Formula & Symmetry & Theory & Computed band gap Eg [eV] & measured \\
\hline
SrCaZnAs₂ & Cmc2₁ & HSE06 & 1.3 & - \\
Li₄MnFeO₆ & C2 & HSE06 & 1.7 & - \\
TaV₃Mn₄ & Pmmm & r2SCAN & 0.0 & - \\
Mn₄OF₈ & Cc & r²SCAN+U & 1.5 & - \\
CrTeSe & P3m1 & r²SCAN+rVV10 & 0.0 & - \\
Na₂(OH)Cl & P2₁/m & HSE06 & 5.7 & - \\
Zr₄Rh₇Si₆ & Im3̄m & r2SCAN & 0.0 & - \\
BaPb₃O₄ & P6̄2c & HSE06 & 2.9 & - \\
InNb2F11 & Ibam & HSE06 & 3.3 & - \\
YScAu₂Si₂ & P3m1 & r2SCAN & 0.0 & - \\
Bi₆CdS₈I₄ & P1̄ & r²SCAN+rVV10 & 1.8 & - \\
CaPd₃Si₂ & P6/mmm & HSE06 & 0.0 & - \\
ordered Ni₃Sn₀.₅Ge₀.₅ & P4/mmm & HSE06 & 0.0 & - \\
ZnSnSb2 & I-42d & HSE06 & 0.6 & band gap = 0.4 eV \\
C₁₁H₉F₂NO₂ & P1̄ & HSE06 & 3.5 & - \\
BiIrS & Pca2₁ & HSE06 & 1.3 & - \\
PtCuAu & I4mm & HSE06 & 0.0 & - \\
Ba₂TiS₄ & I4/mmm & HSE06 & 0.6 & - \\
Sr2Pd4Al5 & Pnma & r2SCAN & 0.0 & - \\
C₄H₁₂F₆N₁₀Si & P1̄ & HSE06 & 5.5 & - \\
CrFe₃Ni₁₂ & P4/mmm & HSE06 & 0.0 & - \\
C₁₄H₄Cl₂N₂O₆ & P2₁/c & r²SCAN+rVV10 & 2.2 & - \\
MnGaTeO6 & C2/c & r²SCAN+U & 0.8 & - \\
Zr₅CuPb₃ & P6₃/mcm & r2SCAN & 0.0 & - \\
Rb₃Na₂Cl₃F₂ & I4/mmm & HSE06 & 6.2 & - \\
C₈H₁₂N₆O₆ & P2₁/c & HSE06 & 1.5 & - \\
CuFeCrTe₄ & P4₁22 & HSE06 & 0.0 & - \\
NaCa₂Cl₅ & Cmcm & HSE06 & 6.6 & - \\
NbOCl₃ & P4̄2₁m & HSE06 & 4.1 & - \\
RbPb₂PuBr₈ & P2/m & HSE06 & 3.3 & - \\
IrPt₃Sn₄ & P2/m & r2SCAN & 0.0 & - \\
Ba₂YGaTe₅ & Cmc2₁ & HSE06 & 1.1 & band gap = 1.08 eV (powder, diffuse reflectance) \\